First-principles data

## osbornite (titanium nitride), (110) in-plane biaxial strain of +2%
PBEsol results
crystallographic density D_x: 5.356 g/cm^3
mean nearest-neighbour (NN) spacing: 2.114 Å
minimum first-shell coordination distance d_min of N: 2.114 Å
longest N–neighbour distance in the first coordination sphere: 2.147 Å
lattice strain perpendicular to the (110) planes: -1.189 %
observed: unstrained TiN (Fm-3m): density 5.43 g/cm³ (theoretical (fully dense) value)

## SnCdZn2O4 (space group Pm)
vdW-DF-C09 results
average volume per atom: 13.5 Å³/atom

## pseudobrookite-type magnesium dititanate, (001) in-plane biaxial strain of +2%
LDA results
computed band gap: 2.57 eV
observed: unstrained MgTi2O5 (pseudobrookite, Cmcm): band gap 3.4 eV

## Cd3ZnSe4 (space group P3m1), +1.5% shear strain between [11-20] and [1-100]
GLLB-SC results
computed band gap: 1.33 eV

## L12 MnZn3 (space group Pm-3m)
PET-OMat-S (machine-learned potential) results
remark: not the ground state
total energy with respect to the P63/mmc structure: -28.23 meV atom⁻¹

## SnSiGe2 (space group P-4m2), +2.4% strain applied along the [001] axis
GFN1-xTB (tight binding) results
average volume per atom: 25.6 Å³/atom

## BaHfSi3O9 (space group P-6c2), (0001) in-plane biaxial strain of +1.6%
PBEsol results
average volume per atom: 14.4 Å³/atom
observed: unstrained BaHfSi3O9 (P-6c2): volume 14.20 Å³/atom (diffraction)

## Cd2SeTe (space group R3m), on the lattice of Hg2SeTe
LDA results
remark: doubtful: the gap is so narrow that the bands may be crossed or inverted
computed band gap: 0.05 eV

## Zn2Si2C3 (space group R3m)
SevenNet-l3i5 (machine-learned potential) results
elastic tensor component C11: 253.3 GPa
elastic tensor component C12: 173.5 GPa
elastic tensor component C13: 117.3 GPa
elastic tensor component C33: 195.2 GPa
elastic tensor component C44: -85.73 GPa

## WMoSe6 (space group P4/mmm)
PBE results
crystallographic density D_x: 5.176 g/cm^3
mean nearest-neighbour (NN) spacing: 2.467 Å
length of lattice vector a: 6.994 Å
c: 4.942 Å
mean Se-site bond distance (CN = 2): 2.472 Å

## manganese telluride (space group P63/mmc), under an applied pressure of 0.5 GPa
SCAN results
magnetic moment: 0.00 μB per atom

## zirconium nitride chloride, freestanding sheet, biaxial in-plane strain ε = +2.4%
WC results
energy difference ΔE with respect to the unstrained lattice: 14.51 meV atom⁻¹
average in-plane stress (tensile positive): 3.862 N/m

## In2SeS (space group P-6m2)
LDA results
conduction-band effective mass: 0.07 mₑ

## WNi (space group P4/mmm), (001) in-plane biaxial strain of +1.6%
r2SCAN results
average volume per atom: 13.3 Å³/atom

## GaAl2Sb2As (space group Cm)
PBE+D3(BJ) results
conduction-band effective mass: 0.07 mₑ

## cadmium bromide, freestanding sheet
HSE06@PBE results
IP: 8.05 eV

## SnGeSe2, freestanding sheet, biaxial in-plane strain ε = +4.8%
PBE results
remark: doubtful
IP: 5.28 eV

## MnBi2Te4, freestanding sheet, biaxial in-plane strain ε = +1.5%
PBE results
computed band gap: 0.68 eV

## Ta3SbO10 (space group Pm), +1.6% strain applied along the [100] axis
TPSS results
computed lowest direct band-gap energy E_dir: 2.440 eV

## tungsten phosphide (space group F-43m)
r2SCAN results
average volume per atom: 19.6 Å³/atom
observed: WP (Pnma): volume 14.39 Å³/atom (diffraction)

## MgCdZnO3 (space group Cm)
r2SCAN+D3(BJ) results
remark: doubtful: it includes the strain energy of another functional's geometry
E_f: -1.92 eV per atom

## Sr2YTaF12 (space group C222)
BLYP results
remark: doubtful
hole eff. mass (directional harmonic avg.): 5.385 mₑ

## rutile-type zinc fluoride, +0.8% strain applied along the [100] axis
HSE06@PBE results
computed band gap: 6.06 eV
observed: unstrained ZnF2 (P42/mnm): band gap 7.0 eV

## TaZr3Si3Ge (space group Pmm2)
PET-MAD-S 1.6 (machine-learned potential) results
frequency of the lowest Γ-point optical mode (negative values denote imaginary frequencies): -127.1 cm^-1